C10H14 (P21/c): calculated and measured properties

Volume: calculated: r2SCAN+rVV10 8.35 Å³/atom | experiment: 9.38 Å³/atom (220 K, diffraction); 9.45 Å³/atom (178 K, diffraction)